First-principles data

Calculations on Y2Mg7S10 (yttrium magnesium sulfide) (C2/m) with HSE06 yield a calculated energy band gap of 3.36 eV. With r2SCAN, we obtain for Sc3MnCo2C3 (scandium manganese cobalt carbide) (Cccm) a magnetic moment of 0.00 μB per atom. With r2SCAN+rVV10, we obtain for Au2SbS2 (C2/m) a magnetic moment of 0.00 μB per atom. With r2SCAN, we obtain for Cr2Fe3NiPt2 (Fmmm) a formation energy per atom of -0.19 eV/atom. Experimentally, ZrTe5 (Cmcm) has a density of 6.079 g/cm³ (298 K, pycnometry). With r2SCAN+rVV10, we obtain for ZrTe5 (Cmcm) a mass density of 5.95 g cm⁻³, an energy above the lowest-energy combination of other phases of -19 meV per atom, a cohesive energy E_c of 3.66 eV/atom and a density of states at the Fermi energy of 0.03 per eV per atom. When BPO4 (tetragonal, I-4) is measured, the density is 2.804 g/cm³ (X-ray density, grown by chemical transport). Calculations on BPO4 (boron phosphate) (C2221) with r2SCAN yield a mass density of 2.86 g cm⁻³, an energy above the lowest-energy combination of other phases of 16 meV per atom and a cohesive energy E_c of 5.95 eV/atom. With HSEsol, we obtain for K5NaS3 (potassium sodium sulfide) (I-4m2) a formation energy per atom of -1.14 eV/atom. With r2SCAN, we obtain for BaPt5Si3 (barium platinum silicide) (Cmcm) (non-spin-polarized) a mass density of 12.39 g cm⁻³, a cohesive energy E_c of 5.82 eV/atom and a density of states at the Fermi energy of 0.35 per eV per atom. Calculations on LaCrSbO6 (C2) (bands: pbesol, kelvin: 600) with PBEsol+DMFT on the frontier bands at 600 K, paramagnetic yield an E_g from paramagnetic frontier-band DMFT of 2.6 eV and a long-time local moment m_z (frontier-band DMFT, PM phase) of 2 Bohr magnetons. With r2SCAN+rVV10, we obtain for NaSnN (sodium tin nitride) (P63mc) an incompressibility of 60 GPa. Calculations on Mn3Ni12Rh8B6 (manganese nickel rhodium boride) (Fm-3m) with r2SCAN (remark: the magnetic order is undecided) yield a maximum local magnetic moment of 3.70 Bohr magnetons, a saturation magnetization of 0.61 T and an absolute spin polarisation at the Fermi level of 4 %. Calculations on H3P2O2Cl3 (Cm) with r2SCAN+D4 yield a formation energy per atom of -0.94 eV/atom. In the lab, Li3NbO4 (C2/m) shows a volume of 9.48 Å³/atom (300 K, diffraction). With PBEsol, we obtain for Li3NbO4 (P-3m1) a volume per atom of 11.8 A^3/atom. Calculations on Cu2MnP2O7 (C2/c) with r2SCAN+U yield a maximum local magnetic moment of 4.29 Bohr magnetons, a saturation magnetization of 0.00 T and a min(E_non-FM) − E_FM of -1 meV per magnetic atom. With r2SCAN, we obtain for Ce2AlSi3 (cerium aluminum silicide) (Imm2) a mass density of 5.07 g cm⁻³, an energy above the lowest-energy combination of other phases of 7 meV per atom, a cohesive energy E_c of 4.94 eV/atom and a density of states at the Fermi energy of 0.56 per eV per atom. Calculations on RbSbSe2 (P-1) with HSE06 yield a calculated energy band gap of 2.18 eV.